1. orpiment (arsenic(III) sulfide) [No. 14]: PBE0 lattice constant a 4.672 Å, b-axis lattice constant 11.083 Å, lattice constant c 12.066 Å, β 112.50 deg [experimental value: a = 4.22, b = 9.57, c = 11.46 Å (monoclinic layered orpiment, powder XRD, on the paper's own axes)]
2. CsCl-type ScAl: optB86b-vdW lattice constant a 3.359 Å [experimental value: a = 3.388 Å]
3. CsCl-type HfRu: r2SCAN lattice constant a 3.229 Å [experimental value: a = 3.225 Å (diffraction)]
4. trigonal SrCd2Sb2 [No. 164]: LDA lattice constant a 4.645 Å, lattice constant c 7.622 Å [experimental value: a = 4.709, c = 7.822 Å (diffraction)]
5. tetragonal LaNiO2 [No. 123]: RPBE lattice constant a 4.003 Å, lattice constant c 3.413 Å [experimental value: a = 3.958, c = 3.363 Å (infinite-layer tetragonal, 300 K, powder XRD)]
6. fluorite-type lutetium dihydride [No. 225]: revPBE lattice constant a 5.053 Å [experimental value: a = 5.032 Å (cubic fluorite, powder XRD)]
7. MgCu2-type LuAl2: optB88-vdW lattice constant a 7.725 Å [experimental value: a = 7.742 Å (powder XRD)]
8. BeTe [F-43m]: RPBE lattice constant a 5.719 Å [experimental value: a = 5.61 Å (sphalerite)]